SnGe2SiO8 (Cmm2) | rigid-ion Morse (force field) (remark: without LO-TO splitting) | highest optical phonon frequency at Γ: 965 cm^-1
AlIn2N3 (P3m1), +2% biaxial strain in the (0001) plane | GGA-PBE | V/N: 14.5 Å³/atom
Ge2SbS2I3 (Cmcm) | HSE06@PBE | theoretical minimum vertical band gap: 1.361 eV
Sn3MoS7Te (R3m) | GGA-PBE | electronic DOS in a window of about ±0.4 eV centered on the Fermi energy: 0.507 states/eV per atom
SRO (Imma) | GGA-PBE | electronic DOS in a window of about ±0.2 eV centered on the Fermi energy: 0.390 states/eV per atom | electron spin polarization in an energy window around EF: -52.37 % | largest local spin magnetic moment μ_spin: 1.360 Bohr magnetons | energy per atom referenced to the I4/mcm structure: -5.18 meV per atom; vs observed: SrRuO3 (Pnma): ordered moment = 1.4 μB (for Ru, neutron powder diffraction)
NaMn2InTe4 (I-42m), +1.5% uniaxial strain along [110] | r²SCAN (remark: doubtful) | reciprocal of the direction-averaged inverse hole effective mass: 1.677 m0
B4P2AsSb (Pmm2), +2% uniaxial strain along [001], other dimensions held | r²SCAN | average nearest-neighbour interatomic distance: 2.043 angstrom | shortest bond length from P to its first coordination sphere: 2.002 angstrom | distance from phosphorus to the furthest atom in its first coordination sphere: 2.035 angstrom
HfIr2NiSi4 (Pm) | GGA-PBE | density ρ: 10.31 g/cm3 | average nearest-neighbour interatomic distance: 2.389 angstrom | unit cell dimension a: 5.007 angstrom | b: 3.760 angstrom | unit-cell parameter c: 6.372 angstrom | lattice angle β of the conventional cell: 99.92 degrees
HfSnGe2O8 (Cmm2) | GGA-PBEsol | lowest zone-centre optic mode frequency (negative when imaginary): 91.14 cm^-1 | average high-frequency dielectric constant: 4.617 | direction-averaged n(0): 2.149
titanium(IV) sulfide (P-3m1), +1% biaxial strain in the (0001) plane | PBE+D3(BJ) | V/N: 18.2 Å³/atom; vs observed: unstrained TiS2 (P-3m1): volume = 19.14 Å³/atom (diffraction)
Al2Ga5InSb8 (Cm) | GGA-PBEsol | theoretical bandgap: 0.00 eV
TiSiC2 (P3m1) | GGA-PBE (remark: doubtful) | static εr: 22.0
GeSi3C3Sn (P3m1) | revPBE+D3(BJ) (remark: doubtful: it includes the strain energy of another functional's geometry) | enthalpy of formation: 0.30 eV per atom
YBe2N2Cl (P-6m2) | PET-MAD-S 1.6+D3(BJ) (machine-learned potential) | enthalpy of formation: -1.21 eV per atom
Hf2ZrSSe5 (P3m1) | r²SCAN+rVV10 | unit cell dimension a: 3.744 angstrom | unit-cell parameter c: 18.43 angstrom | density ρ: 6.494 g/cm3 | average nearest-neighbour interatomic distance: 2.648 angstrom | shortest bond length from Se to its first coordination sphere: 2.667 angstrom | distance from selenium to the furthest atom in its first coordination sphere: 2.682 angstrom
Ti2SeS (Pmm2), +3.6% biaxial strain in the (010) plane | DFT-LDA | strain energy: 35.88 meV per atom | average in-plane stress (tensile positive): 10.50 GPa
Sb4P3As (Amm2), on the lattice of In4P3As | GGA-PBE | average nearest-neighbour interatomic distance: 2.613 angstrom | average Sb-site bond length (4 nearest neighbors): 2.774 angstrom
Li3AgH8N4 (I-4) | DFT-LDA (remark: doubtful: it includes the strain energy of another functional's geometry) | enthalpy of formation: -0.52 eV per atom
In2SiGeO7 (Cm) | GGA-PBEsol (remark: doubtful) | reciprocal of the direction-averaged inverse hole effective mass: 2.314 m0
Ga4TeSeS2 (P3m1), -2.4% biaxial strain in the (0001) plane | PBE+D3(BJ) | εzz (z normal to the (0001) plane): 1.559 %
calcium phosphide (P-3m1), +2% uniaxial strain along [11-20], other dimensions held | GGA-PBEsol | lowest zone-centre optic mode frequency (negative when imaginary): 140.1 cm^-1 | average high-frequency dielectric constant: 7.874 | direction-averaged n(0): 2.806
In2PAs (P-4m2), +3% uniaxial strain along [100] | HSE | theoretical bandgap: 0.30 eV
Al3Cu2AgO6 (C2/m), -1.5% biaxial strain in the (001) plane | GGA-PBEsol | unit cell dimension a: 14.01 angstrom | b: 2.818 angstrom | unit-cell parameter c: 6.762 angstrom | density ρ: 5.635 g/cm3 | average nearest-neighbour interatomic distance: 1.885 angstrom | shortest bond length from Al to its first coordination sphere: 1.868 angstrom
HfGeSi4N8 (I-4), +1.5% uniaxial strain along [001] | GGA-PBE (remark: doubtful) | reciprocal of the direction-averaged inverse hole effective mass: 2.124 m0